Calculated properties

| compound | space group | system | expt. | functional | result |
|---|---|---|---|---|---|
| HfZrSi2C4 | P3m1 | (0001)-plane biaxial strain: +4.5%, cell clamped out of plane | - | LDA | computed minimum direct band gap 1.081 eV |
| AuTlCl4 | C2/m | in the AuTlBr4 lattice | - | PBE0 | computed minimum direct band gap 3.563 eV |
| InGaAlSb3 | Cm | +3% axial strain along [001] at fixed cross-section | - | HSE06 | computed minimum direct band gap 0.760 eV; strain-induced change in total energy 6.758 meV per atom; uniaxial stress (tension positive) 2.302 GPa |
| TlGaSSe | P3m1 | - | - | B1WC | computed minimum direct band gap 0.992 eV |
| SnGe4S3Te2 | R3m | (0001)-plane biaxial strain: +2.4%, cell clamped out of plane | - | TPSS | computed minimum direct band gap 0.752 eV |
| ordered Cd0.75Hg0.25Te | R3m | - | Cd0.75Hg0.25Te (alloy, F-43m): optical gap 1.15 eV (film, electrodeposited as x = 0.72, annealed at 300 C with Hg loss, optical absorption) | HSE06 | computed minimum direct band gap 0.937 eV |
| InGaS3 | Cmc21 | -0.5% uniaxial strain along [001] | unstrained InGaS3 (P61): band gap 2.73 eV (imaging spectroscopic ellipsometry) | rev-vdW-DF2 | computed minimum direct band gap 1.689 eV |
| C8H7NTe2 | P2_1 | - | - | HISS | computed minimum direct band gap 1.510 eV |
| Hg6STe5 | P3m1 | - | - | M06-2X | computed minimum direct band gap 2.028 eV |
| InSbSiTe4 | - | 2D slab | - | HSE06@PBE | computed minimum direct band gap 0.674 eV |
| YOBr | R-3m | in the YOCl lattice | - | HSE06+D3 | computed minimum direct band gap 5.524 eV; VRH shear modulus G 31.25 GPa; modulus of elasticity (Hill average) 81.50 GPa; elastic constant C11 147.3 GPa; elastic constant C12 58.50 GPa; elastic constant C13 35.68 GPa |
| C4H7BrClNS2 | Cc | under an applied pressure of 0.5 GPa | - | B3LYP | computed minimum direct band gap 3.916 eV |